First-principles data

Ir2Sb5As(001) surface (C2/m) by DFT-r2SCAN => work function φ 4.63 eV
MgHg3As16 (P21) by DFT-HSE06 => calculated E_g 0.97 eV
PaU3MoRe (P3m1) by r2SCAN+rVV10 => calculated E_g 0.00 eV
CdMnO2 (I-42d) by r2SCAN+U => magnetic moment 0.00 μB/atom
Sc6Si10O29 (P-1) by DFT-HSE06 => calculated E_g 6.46 eV
Cu2MgSiTe4 (I-42m) by r2SCAN+rVV10 => E_form -0.32 eV/atom
Pb2SnGeTe4 (P1) by DFT-HSE06 => calculated smallest direct gap 0.99 eV, ρ_calc 7.13 g/cc, formation energy ΔE_cp relative to the most competing phases 28 meV per atom
Po3Se4 (C2/c) by r2SCAN+rVV10 => magnetic moment 0.00 μB/atom
CaNb2O4 (Pbcm) by DFT-HSE06 => calculated smallest direct gap 2.36 eV, calculated band gap in the presence of spin-orbit coupling 2.16 eV
Sr2Pb2CePrCu3O10 (Cm) by r2SCAN+U (remark: without scattering by spins) => average lattice thermal conductivity of the isotopically pure crystal at 300 K (BTE, r2SCAN+U) 2.02 W/(m K)
CoNi4Zn2Si8 (I4/mmm), spin-orbit: if heavy by anisotropic Eliashberg theory in r2SCAN => superconducting transition temperature from anisotropic Eliashberg theory in r2SCAN, including any correction for spin-orbit coupling 0.5 K
PbTi3O7(100) surface (P21/m) by DFT-r2SCAN => E_surf 0.64 J/m²
Ti3Fe2Ru (P-3m1) by DFT-r2SCAN => bulk resistivity at room temperature 6.5 micro-ohm cm
SnGe5Si4 (P1) by DFT-HSE06 => mean atomic volume 22.6 Å³/atom
Ag3Zn5Al3 (P3m1) by DFT-r2SCAN => ρ_calc 7.12 g/cc, formation energy ΔE_cp relative to the most competing phases 20 meV per atom, atomisation energy per atom 2.45 eV/atom, D(E_F) 0.24 per eV per atom
SnS (P213), temperature: 300, carriers: holes, doping: 19 by r2SCAN's bands with HSE06's correction to the gap (with spin-orbit coupling) => calculated band gap in the presence of spin-orbit coupling 1.99 eV [observed: SnS (Pnma): band gap 1.06 eV (single crystal, 300 K, indirect, XPS and IPES)]
In16O17 (Cm), temperature: 900, bands: hse06, carriers: electrons, doping: 19 by strained cells' levels (r2SCAN, without spin-orbit coupling) => deformation potential constant E_1 for electrons 6.8 eV
BaSb2F12 (P-1) by DFT-HSE06 => calculated smallest direct gap 7.38 eV, calculated band gap in the presence of spin-orbit coupling 7.39 eV
2H-WSe2 by Boltzmann equation in r2SCAN+rVV10 => relative coherence contribution to the lattice thermal conductivity at 300 K (BTE, r2SCAN) 0.08 %, lattice thermal conductivity anisotropy ratio κ_max/κ_min at 300 K (BTE, r2SCAN) 21.11, lowest principal lattice thermal conductivity at 300 K from the phonon Boltzmann equation with r2SCAN force constants 2.72 W/(m K), average phonon linewidth-to-frequency ratio at 300 K from the Boltzmann transport equation with r2SCAN 0.21 %, isotropically averaged lattice contribution to the thermal conductivity at 300 K (vdW-corrected r2SCAN) 39.24 W/(m K) [observed: thermal conductivity 2.45 W/(m K) (along c, 295 K, time-domain thermoreflectance)]
PdPtP4 (P21/c), wavelength: 630, thickness: 600, diameter: 10, bias: 0.5, gap: HSE06, bands: semilocal by AMSET (on r2SCAN's bands) => electron drift mobility in the photodiode 4687.1 cm²/(V s), μ_p in the photodiode 2139.7 cm²/(V s)
WMoSe2S2(010) surface (Pm) by r2SCAN+rVV10 => E_surf 1.66 J/m²
Ba4SrO5 (I4/m) by DFT-HSE06 => E_form -2.58 eV/atom
Hf4SnGe3Te4 (P-42m) by DFT-r2SCAN => bulk resistivity at room temperature 19.0 micro-ohm cm
NaCa2Lu2AsSe2S2(31-2) surface (C2/m) by r2SCAN+rVV10 => ionization potential 4.31 eV